## ZnHPO4·H2O [No. 1]
HSE06 results
calculated energy band gap: 6.39 eV

## Bi6SeO12 [R-3]
r²SCAN results
mean atomic volume: 15.1 Å³ per atom

## Cu2Ga2Te3Se [C2]
r2SCAN+rVV10 results
incompressibility: 61 GPa

## Ba1 Ga2 Rh3 [No. 191]
r²SCAN results
hyperbolic window width ΔE: 0.00 eV
C*ab: 5
lightness L*: 78
a* (+ red, − green): -3
b* component in CIE L*a*b* color space: 4
lowest of the three principal plasma energies: 3.58 eV

## Mg1 Se3 Zn2 [No. 9]
HSE06 with spin-orbit coupling where it matters, over all directions results
average electron effective mass: 0.17 m_0

## Bi1 Ni1 O4 [No. 109]
Boltzmann equation in r2SCAN+U results
remark: without scattering by spins
lattice thermal conductivity anisotropy κ_max/κ_min at 300 K (r2SCAN+U, BTE): 1.56
κ_lat along the lowest-conductivity axis (T = 300 K, BTE, r²SCAN+U): 6.53 W/(m K)
average lattice thermal conductivity at 300 K (r2SCAN+U): 7.74 W/(m K)

## As1 Be1 Ge1 P1 [No. 9]
r²SCAN results
mean atomic volume: 18.6 Å³ per atom

## cesium lithium chromate [No. 14]
r²SCAN results
incompressibility: 30 GPa

## Sb1 Si1 Te3 [No. 148], temperature: 300, bands: hse06, carriers: electrons, doping: 19
perturbation theory (r2SCAN) results
high-frequency dielectric constant used as input to AMSET: 15.6

## CdZnSeS [R3m]
HSE06 results
calculated energy band gap: 1.63 eV
experimental value: Cd0.5Zn0.5S0.5Se0.5 (wurtzite, P63mc): band gap = 2.43 eV (film, 300 K, optical transmission)

## As3 Ca2 Pt6 (10-10) surface [No. 189]
r²SCAN results
WF: 3.70 eV

## Ge2 Mn3 Ni7 [No. 139]
r²SCAN results
total magnetic moment per atom: 1.28 μB/atom

## La2 O1 S2 [No. 14]
Slack's formula on r2SCAN's elastic constants results
lattice thermal conductivity at 300 K from the Slack model: 2.51 W/(m K)

## K1 O3 Rb1 Sn2 [No. 166]
HSE06 results
HSE06 hole complexity factor: 1.0
minimum effective mass of holes over all directions at the HSE06 level: 0.21 m_0
largest principal hole effective mass (HSE06): 0.37 m_0
smallest HSE06-calculated vertical energy distance from the hole band to the next band near the VB edge: 2.69 eV
assured hole Fermi surface complexity factor (HSE06): 1.0
assured m*_DOS,h (HSE06): 0.24 m_0

## Al7 C3 N3 [No. 186]
r²SCAN results
heat of formation: -0.76 eV/atom

## Ag1 Ca1 Sb1 [No. 62]
Meep, on r2SCAN with the gap of HSE06 results
polarization extinction ratio (PER) of the wire grid at 365 nm: 39.4 dB
TM transmittance of the wire-grid polarizer at 365 nm: 64 %

## I2 Lu2 Si1 [No. 166], start: HSE06
G0W0@HSE06 (with r2SCAN's spin-orbit coupling added) results
minimum direct G0W0 band gap with spin-orbit coupling (HSE06 starting point): 1.17 eV
difference between the lowest direct and fundamental band gaps (E_dir − Eg) from G₀W₀ on top of HSE06, including SOC: 0.51 eV

## Ga2 Mg1 Sc1 [No. 123]
r²SCAN results
heat of formation: -0.38 eV/atom

## cubic Laves phase HfCo2
r²SCAN results
crystal density: 12.03 g/cm³
decomposition energy ΔEd (compound minus competing phases): 22 meV per atom
energy of cohesion: 5.55 eV/atom
density of states at the Fermi energy: 0.43 per eV per atom

## N2 O1 Zr6 [No. 162], spin-orbit: if heavy
r²SCAN results
phonon-limited resistivity at 300 K along the most conductive direction (r2SCAN, with any spin-orbit correction): 123.58 micro-ohm cm
resistivity anisotropy ρ_max/ρ_min (r2SCAN, with any spin-orbit correction): 1.20
Ziman resistivity ρe-ph at T = 77 K: 16.08 micro-ohm cm
phonon-limited TCR at 300 K (r2SCAN, including any SOC correction): 0.400 % per K
electron transport relaxation time τtr at 300 K (Drude model, r2SCAN, incl. any SOC correction): 6.4 fs
Drude plasma energy at the r2SCAN level, with any correction for the spin-orbit interaction: 2.34 eV

## Ge2Te3 [P-31m]
Boltzmann equation in the hybrid HSE06+D3 results
remark: relaxed again to a c axis 8% shorter than its try's
relative coherence contribution to the lattice thermal conductivity at 300 K (BTE, HSE06): 6.70 %
phonon ⟨Γ/ω⟩ at 300 K (HSE06, BTE): 2.27 %

## Li2 Se4 Si1 Sr1 [No. 121]
DD-RSH-CAM with spin-orbit coupling results
calculated energy band gap: 3.44 eV

## ZrSn4O10 [P-1]
TASK results
calculated difference between the minimum direct gap and the fundamental gap with the TASK functional: 0.00 eV

## Pd3AgBi [P21/m]
Meep, on r2SCAN results
dense-line contrast of the mask: 95.9 %
reticle-induced offset in best focus between two pitches: 8.3 nm

## Sc3IrAl3Ge2 [P-62m]
r²SCAN results
crystal density: 5.86 g/cm³
decomposition energy ΔEd (compound minus competing phases): -52 meV per atom
energy of cohesion: 5.15 eV/atom
density of states at the Fermi energy: 0.27 per eV per atom

## CF-type monocalcium aluminate
DD-r2SCANH results
calculated energy band gap: 8.44 eV

## Sb1 Sc5 Se4 [No. 12], spin-orbit: if heavy
Eliashberg theory (on r2SCAN's linear response, with PBEsol's spin-orbit correction) results
clean-limit coherence length (r2SCAN, with any SOC correction): 113 nm
r2SCAN Fermi-surface spread of the superconducting gap Δk, including any spin-orbit correction: 53 %
λ⟨ω²⟩ (r2SCAN, with any SOC correction): 178 meV²

## Cu2 Mg1 S1 Se3 Si1 [No. 8]
DD-r2SCANH with spin-orbit coupling results
bandgap difference (lowest direct − fundamental, DD-r2SCANH): 0.00 eV

## CsCl-type CaHg [No. 221]
r²SCAN results
mean atomic volume: 26.4 Å³ per atom

## Cu1 Pd6 Te1 [No. 225]
r²SCAN results
crystal density: 11.20 g/cm³
decomposition energy ΔEd (compound minus competing phases): 72 meV per atom
energy of cohesion: 3.96 eV/atom
density of states at the Fermi energy: 0.92 per eV per atom

## Te5 Ti1 [No. 63]
r²SCAN results
degree of current spin polarization (negative when minority-spin dominated): 0.00 %
minimum plasma energy ħω_p over all directions: 0.36 eV
largest principal value of the plasma frequency tensor: 2.91 eV
ρ0λ: 57.5 10⁻¹⁶ Ω m²
best-axis ρλ product: 35.3 10⁻¹⁶ Ω m²
√⟨v_F²⟩: 5.67 10⁵ m/s

## Cu2HgGeTe2Se2 [C2]
HSE06 results
total magnetic moment per atom: 0.00 μB/atom